DFT results

Mg3Bi2 in R-3c
functional: r2SCAN meta-GGA
atomic volume: 29 Å³ per atom

FeMn2CoNi8 in P-31m
functional: r2SCAN meta-GGA
atomic volume: 11 Å³ per atom

RbKCdO2 in I4mm
functional: MACE-MPA-0 (machine-learned potential)
atomic volume: 25 Å³ per atom

V6Co5Ir in Immm
functional: PET-OMat-S (machine-learned potential)
atomic volume: 13 Å³ per atom

SrCdNi6O8 in Pm-3
functional: PET-OMAD-S (machine-learned potential)
atomic volume: 10 Å³ per atom

BaCaPb in P4/nmm
functional: DFT (PBEsol)
atomic volume: 38 Å³ per atom

Sc4CSe2S in Cmmm
functional: PET-MAD-S 1.6 (machine-learned potential)
atomic volume: 18 Å³ per atom

Nb4Co3Ni3Al2 in Pm
functional: DFT (PBEsol)
atomic volume: 13 Å³ per atom

Zr3AuC in Cmcm
functional: DFT (PBEsol)
atomic volume: 18 Å³ per atom

Pt10InGa5 in P2/m
functional: DFT (PBEsol)
atomic volume: 15 Å³ per atom

SrAgO2 in C2/m
functional: DFT (PBEsol)
atomic volume: 15 Å³ per atom

BeO2 in Pa-3
functional: MACE-MPA-0 (machine-learned potential)
atomic volume: 7 Å³ per atom

ZrCl2Br2 in P2/c
functional: PET-MAD-S 1.6+D3(BJ) (machine-learned potential)
atomic volume: 30 Å³ per atom

Mn3Ge in Pm-3m
functional: DFT (PBEsol)
atomic volume: 12 Å³ per atom

Fe2CoPt3 in P2/m
functional: EAM (force field)
atomic volume: 13 Å³ per atom

BaSrH2Br4 in Pm
functional: r2SCAN meta-GGA
atomic volume: 28 Å³ per atom

VB3 in C2/m
functional: DFT (PBEsol)
atomic volume: 8 Å³ per atom

GaAl4P4As in Imm2
functional: SevenNet-0 (machine-learned potential)
atomic volume: 21 Å³ per atom

Cd5ZnS4Te2 in Pmm2
functional: HSE06 hybrid DFT
atomic volume: 27 Å³ per atom

PbZnTe2 in P3m1
functional: rVV10
atomic volume: 36 Å³ per atom

RhPt in I41/amd
functional: r2SCAN+SOC
atomic volume: 15 Å³ per atom

CsBiSTe in R3m
functional: DFT (PBEsol)
atomic volume: 34 Å³ per atom

KScS2 in R-3m
functional: DFT (PBEsol)
atomic volume: 22 Å³ per atom
observed: volume 22.76 Å³/atom (292 K, diffraction)

BaZnGa in P63/mmc
functional: DFT (PBEsol)
atomic volume: 27 Å³ per atom

KRuS3 in R-3m
functional: PET-OMat-S (machine-learned potential)
atomic volume: 24 Å³ per atom

CaYPd4Al2 in P-6m2
functional: DFT (PBEsol)
atomic volume: 19 Å³ per atom

GaAl2N3 in I-4m2
functional: r2SCAN+D3(BJ)
atomic volume: 11 Å³ per atom

bismuth oxyselenide in I4/mmm
functional: SevenNet-l3i5 (machine-learned potential)
atomic volume: 19 Å³ per atom
observed: volume 18.49 Å³/atom (diffraction)

LiInMn4Rh6 in I4/mmm
functional: PET-OMat-S (machine-learned potential)
atomic volume: 14 Å³ per atom

Ag4Sn in I4/m
functional: r2SCAN meta-GGA
atomic volume: 18 Å³ per atom

Ca10N4SeS3 in P1
functional: r2SCAN+D4
atomic volume: 21 Å³ per atom

Cs2GeF2Br2Cl2 in Fmmm
functional: DFT (PBEsol)
atomic volume: 29 Å³ per atom